First-principles data

formula & space group & case & theory & mean atomic volume [Å3/atom] & observed \\
\hline
Ga4Pt6La & P-6m2, no. 187 & - & r2SCAN & 16.8 & - \\
VTi2O5 & Cc, no. 9 & - & r2SCAN+U & 10.7 & - \\
ZrHf2C2 & R-3m, no. 166 & - & r2SCAN & 15.2 & - \\
GaCdSbSe & R3m, no. 160 & - & r2SCAN+rVV10 & 28.4 & - \\
LuCrB4 & Cmmm & no spin & r2SCAN+rVV10 & 9.2 & - \\
cubic perovskite PaRbO3 & - & - & r2SCAN & 16.8 & - \\
MgSb4O8 & P1 & - & r2SCAN & 16.0 & - \\
AlGa2N3 & Imm2, no. 44 & - & PBEsol & 11.1 & - \\
ZnCu2SiTe4 & I-4, no. 82 & - & r2SCAN+rVV10 & 26.2 & - \\
Sc3SbTe3 & I4_132, no. 214 & - & r2SCAN+rVV10 & 28.5 & - \\
Li16MnFe8B7O32 & C2 & - & HSE06 & 9.6 & - \\
double perovskite strontium nickel molybdate & I4/m, no. 87 & - & r2SCAN & 12.1 & volume 12.16 Å³/atom (diffraction) \\
TiCu23Lu24O72 & P-1, no. 2 & - & r2SCAN+U & 10.9 & - \\
Cr15Ta16O88S & R3m, no. 160 & - & r2SCAN+rVV10 & 13.9 & - \\
CrMn3Se6 & R-3, no. 148 & - & r2SCAN+rVV10 & 20.6 & - \\
Gd7InV8F48 & Fm-3m & - & r2SCAN+U & 17.7 & - \\
Co6Fe & R-3, no. 148 & - & revTPSS & 10.6 & - \\
Ti2In2N & P-3m1 & - & r2SCAN+rVV10 & 16.2 & - \\
GeAs2Se4 & R-3m, no. 166 & - & vdW-DF-cx & 22.2 & - \\
ZrY2O5 & Pnma, no. 62 & - & r2SCAN & 11.8 & - \\
thortveitite-type scandium disilicate & - & - & r2SCAN+rVV10 & 11.4 & volume 11.47 Å³/atom (diffraction) \\
Sc6SiS4 & C2/m, no. 12 & - & r2SCAN & 19.3 & - \\
TaNiLaSrO6 & Cm, no. 8 & - & r2SCAN+U & 12.6 & - \\
Ga4SnAs2Te & I-42m & - & r2SCAN+rVV10 & 25.9 & - \\
BeZn2O3 & Cmc2_1, no. 36 & - & r2SCAN+rVV10 & 9.8 & - \\
CuNbGe & Pnma, no. 62 & - & r2SCAN & 14.7 & - \\
Hf2SiAs2Te & P-4m2, no. 115 & - & r2SCAN & 19.9 & - \\
Zr6RhTe2 & P-62m & - & r2SCAN & 21.7 & - \\
CdBeSi2P4 & I-42m, no. 121 & - & r2SCAN+rVV10 & 18.6 & - \\
SnCsTeSe2 & P-1, no. 2 & - & r2SCAN+rVV10 & 35.8 & - \\
MnTl3O4 & P6_3, no. 173 & - & r2SCAN+U & 21.0 & - \\
Ag32Zr7SiSe32 & I-42m & - & HSEsol & 25.3 & - \\